cubic Ni (Fm$\bar{3}$m)
functional: PBE
elastic tensor component C$_{12}$: 165.6 GPa
elastic tensor component C$_{44}$: 133.4 GPa
largest single-site spin moment (m$_{max}$): 0.671 μ_B
ν$_{H}$: 0.296
longitudinal wave velocity of the polycrystalline aggregate: 6.120 km/s
transverse acoustic velocity v$_{T}$ in polycrystalline form: 3.293 km/s
experimental value: C12 147.3 GPa (cubic, single crystal, 298 K), C44 124.7 GPa (single crystal, 293 K, adiabatic), ordered moment 0.6 μB (fcc, for Ni, 0 K, neutron diffraction), Poisson's ratio 0.31 (293 K), longitudinal speed of sound 5480 m/s (polycrystal, unmagnetized), transverse speed of sound 2.988 km/s (polycrystal, ultrasonic)

Co (Fm-3m)
functional: PW91
elastic tensor component C$_{12}$: 181.2 GPa
elastic tensor component C$_{44}$: 141.7 GPa
largest single-site spin moment (m$_{max}$): 1.648 μ_B
ν$_{H}$: 0.304
longitudinal wave velocity of the polycrystalline aggregate: 6.257 km/s
transverse acoustic velocity v$_{T}$ in polycrystalline form: 3.320 km/s
experimental value: C12 160 GPa (298 K), C44 92 GPa (298 K), Poisson's ratio 0.337 (β (fcc), 298 K); Co (P63/mmc): longitudinal speed of sound 5.88 km/s (293 K), transverse speed of sound 3.049 km/s (298 K); Co (cubic close-packed (fcc), nanocrystalline, Fm-3m): ordered moment 1.8 μB (film, 21.6 nm, for Co, 300 K, SQUID magnetometry)